DFT results

Li3Ca2Mg [R-3m]; r2SCAN+rVV10; volumetric mass density 1.24 g cm⁻³; E_compound − E_competing phases 1 meV atom⁻¹; cohesive energy (E_coh) 1.90 eV/atom; Fermi-level density of states 0.65 per eV per atom
Cr₃GeN [P-42₁m, No. 113]; GGA-PBE; largest atom-resolved magnetic moment 1.25 μ_B; magnetisation μ_0M 0.12 T; magnitude of the spin polarization at the Fermi level 6 %
LiSr₂TiN₃ [P4/nmm, No. 129]; r2SCAN meta-GGA; volumetric mass density 4.43 g cm⁻³; cohesive energy (E_coh) 4.57 eV/atom; Fermi-level density of states 0.03 per eV per atom
UTc₂Al [Fm-3m, No. 225]; GGA-PBE; average volume per atom 16.9 A^3/atom
Co₂HCl₃ [P6₃22, No. 182]; r2SCAN+U; average volume per atom 27.9 A^3/atom
Li10Mn2O7 [C2]; GGA-PBE; net spin moment 0.00 μ_B/atom
ScAgGe [F-43m, No. 216]; r2SCAN+rVV10; net spin moment 0.00 μ_B/atom
CaAgAs [P-62m, No. 189]; GGA-PBE; average volume per atom 21.8 A^3/atom [lab value: volume = 21.32 Å³/atom (diffraction)]
Ba₂EuO₃ [Cmcm, No. 63]; r2SCAN+rVV10; average volume per atom 18.6 A^3/atom
Li2CrO4 [Pmn21]; r2SCAN meta-GGA; average volume per atom 12.5 A^3/atom [lab value: Li2CrO4 (R-3): volume = 12.68 Å³/atom (diffraction)]
Li2PtAs2 [P21/c]; r2SCAN+rVV10; net spin moment 0.00 μ_B/atom
NdTaN₂ [P6₃/mmc, No. 194]; GGA-PBE; bulk elastic modulus 227 GPa
RbBaGdH₆ [P-6, No. 174]; PET-OMat, harmonic (on a structure that the potential relaxed and DFT didn't); wavenumber of the lowest-lying q = 0 optical phonon computed with an ML potential (negative for an unstable mode) 43 cm^-1; highest Γ-point phonon frequency without LO-TO splitting (machine-learning potential) 1221 cm^-1; lowest cell-doubling zone-boundary phonon frequency (MLIP, imaginary modes shown as negative) 38 cm^-1; largest imaginary phonon frequency from a machine-learning potential (given as negative, 0 if none) 0 cm^-1; highest phonon wavenumber calculated with a machine-learning force field 1223 cm^-1; average phonon frequency from a machine-learning interatomic potential 545 cm^-1
Fe₂Co₄AlSi [P4/mmm, No. 123]; GGA-PBE; theoretical band gap 0.00 eV
chalcopyrite copper iron sulfide; r2SCANh; E_form -0.60 eV/atom [lab value: formation enthalpy = -45.5 kcal/mol (298 K)]
PaN₂ [C2/m, No. 12]; r2SCAN meta-GGA; volumetric mass density 10.85 g cm⁻³; cohesive energy (E_coh) 7.00 eV/atom